Computed values

Formula  Space group  Case  Functional  Remark  Energy of formation [eV per atom]  measured
WHfSe4  Pc, #7  -  DFT-r2SCAN  doubtful: it includes the strain energy of another functional's geometry  -0.6  -
TaYCl8  P2, #3  -  PET-OMAD-S (machine-learned potential)  doubtful: it includes the strain energy of another functional's geometry  -1.7  -
Zn2HfBa  P4/mmm, #123  -  DFT (LDA)  doubtful: it includes the strain energy of another functional's geometry  -0.1  -
Pb2SSe  P4mm, #99  -  r2SCAN+rVV10  doubtful: it includes the strain energy of another functional's geometry  -0.7  -
Zn3SeTe2  P3m1, #156  -  MACE-MPA-0 (machine-learned potential)  -  -0.5  -
Al3Ga5As8  P3m1, #156  P3m1-type order, 38% pairs of dissimilar atoms  PET-MAD-S 1.6 (machine-learned potential)  -  -0.5  -
Ge9Si  R3m, #160  -  DFT (LDA)  -  0.0  -
In3Sc4N7  Cm, #8  -  PET-OMat-S (machine-learned potential)  -  -1.0  -
α-SnO  P4/nmm  -  DFT-r2SCAN  doubtful: it includes the strain energy of another functional's geometry  -1.4  formation enthalpy -286 kJ/mol (tetragonal)
Co8Ta3Ti  P-4m2, #115  -  PET-OMat-S (machine-learned potential)  -  -0.2  -
ZnMgO2  P3m1, #156  -  DFT-PBEsol  -  -2.1  -
SnTaC2  P-4m2, #115  -  DFT-r2SCAN  doubtful: it includes the strain energy of another functional's geometry  0.4  -
Heusler FeCo2Ge  -  -  DFT-PBE  -  -0.1  formation enthalpy -0.1202 eV/atom (powder, 298 K, high-temperature direct synthesis calorimetry)
ZnCd2O3  P-6m2, #187  -  DFT-PBEsol  -  -1.1  -
SnGeSe2  P4/nmm, #129  -  WC  doubtful: it includes the strain energy of another functional's geometry  -0.1  -
NbZrSr2O6  I4/m, #87  -  DFT-PBEsol  -  -3.1  -
Pd3PbS4  Pmmm, #47  -  DFT (LDA)  -  -0.4  -
SnMg2SiO6  Cc, #9  -  AM05  doubtful: it includes the strain energy of another functional's geometry  -2.3  -
ZrTi2CrN4  P2/m, #10  -  DFT-PBE  doubtful: it includes the strain energy of another functional's geometry  -1.3  -
TiSiO4  F-43m, #216  -  MACE-MPA-0+D3(BJ) (machine-learned potential)  -  -3.0  -
Mn2Sb2O5  P-3m1, #164  -  DFT (LDA)  doubtful: it includes the strain energy of another functional's geometry  -1.2  -
eta-Sn4Au  Ccce, #68  -  DFT-PBE  doubtful: it includes the strain energy of another functional's geometry  -0.1  Sn4Au (Aea2): formation enthalpy -39.5 kJ/mol (by solution calorimetry)
Al11Ta2Ti3  P4mm, #99  -  DFT-r2SCAN  doubtful: it includes the strain energy of another functional's geometry  -0.4  -
La3YO6  Pm  -  DFT-r2SCAN  -  -3.8  -
SrCaRuO4  I4mm  -  DFT-PBE  doubtful: it includes the strain energy of another functional's geometry  -2.1  -
Ti2ZrGeO8  P-1, #2  -  r2SCAN+rVV10  doubtful: it includes the strain energy of another functional's geometry  -3.1  -
CoPtGeSi  Pm, #6  -  PW91  doubtful: it includes the strain energy of another functional's geometry  -0.5  -
α-quartz SiO2  P3121  -  PBEsol+D3  -  -2.9  formation enthalpy -910.94 kJ/mol, or -3.1471 eV/atom (alpha, 298 K)
Ag7Mg  P-6m2  -  DFT-PBEsol  -  -0.1  -
MgGeNP  P3m1, #156  -  MACE-MPA-0 (machine-learned potential)  -  -0.5  -
ReWS2Se2  P3m1, #156  -  vdW-DF-C09  -  -0.5  -
PbZnCu2S4  I-4, #82  -  PET-OMAD-S (machine-learned potential)  -  -0.4  -